Computed values

With B1WC, we obtain for ZrTiHf2O8 in Immm a calculated Eg of 4.01 eV.
With HSE06, we obtain for SnHgSeTe in P-6m2 a calculated Eg of 0.00 eV.
With HSE06, we obtain for ordered CdBr2.5Cl0.5 in C2 a calculated Eg of 3.51 eV.
With HSE06, we obtain for NbNi3 in P63/mmc a calculated Eg of 0.00 eV.
With PBEsol+D3(BJ), we obtain for ordered In0.5Ga0.5N in R3m ((0001) biaxial strain, ε = -1%) a calculated Eg of 0.27 eV. Experiment gives In0.5Ga0.5N (alloy, wurtzite, P63mc) a band gap of 1.75 eV (film, 295 K, optical absorption).
With r2SCANh, we obtain for zirconium germanate in Cmmm a calculated Eg of 2.90 eV.
Calculations on Cd2Mg2S3Se in Pmm2 (at a pressure of 3 GPa) with WC yield a calculated Eg of 1.78 eV.
Calculations on Pb5Sn3 in R3m with r2SCAN yield a calculated Eg of 0.00 eV.
With r2SCAN, we obtain for YPbO2Cl in I4mm a calculated Eg of 3.59 eV.
Calculations on Hg2Zn3Se4Te in R3m (at 2 GPa) with BEEF-vdW yield a calculated Eg of 0.00 eV.
With PBEsol, we obtain for CrB-type YGe in Cmcm (-1.6% biaxial strain in the (001) plane) a calculated Eg of 0.00 eV. Experimentally, unstrained YGe (Cmcm) has a band gap of 0 eV (metallic, no gap).
Calculations on Ti2Ru3PtAl2 in P4/mmm with HSE12s+SOC yield a calculated Eg of 0.00 eV.
Calculations on MgAg2SiSe4 in Pmn2_1 with HLE16 yield a calculated Eg of 1.99 eV.
Calculations on Cd2Zn3S2Se3 in Imm2 (+1.5% biaxial strain in the (001) plane, other dimensions held) with HSE06 yield a calculated Eg of 1.94 eV.
Calculations on ScSb3SeTe5 in Pm with rVV10 yield a calculated Eg of 0.44 eV.
Calculations on Zr4Ta4HgAu3 in I4mm with HSE06 yield a calculated Eg of 0.00 eV.
With HISS+SOC, we obtain for Ga6PAs2Sb3 in P3m1 (same cell size and shape as In6PAs2Sb3) (remark: doubtful: so small a gap may close between the k-points) a calculated Eg of 0.02 eV.
Calculations on CaMgPtGe2 in I-4m2 with r2SCAN+SOC yield a calculated Eg of 0.00 eV.
Calculations on HfNi6Al in P-6m2 with HSE06 yield a calculated Eg of 0.00 eV.
With PBEsol0, we obtain for SrLa2SnO6 in R-3 a calculated Eg of 5.97 eV.
Calculations on SrIr3B2 in P6/mmm (same cell size and shape as BaIr3B2) with LDA (VWN) yield a calculated Eg of 0.00 eV.
Calculations on GaAl2N2As in P2_1 with N12 yield a calculated Eg of 2.19 eV.
With HSE06, we obtain for Pd2Cl5F3 in Cm a calculated Eg of 1.24 eV.
With HSE06, we obtain for GaAlO3 in R-3 a calculated Eg of 6.00 eV. As measured, GaAlO3 (alloy, R-3c) has a band gap of 6.45 eV (film, XPS energy-loss onset).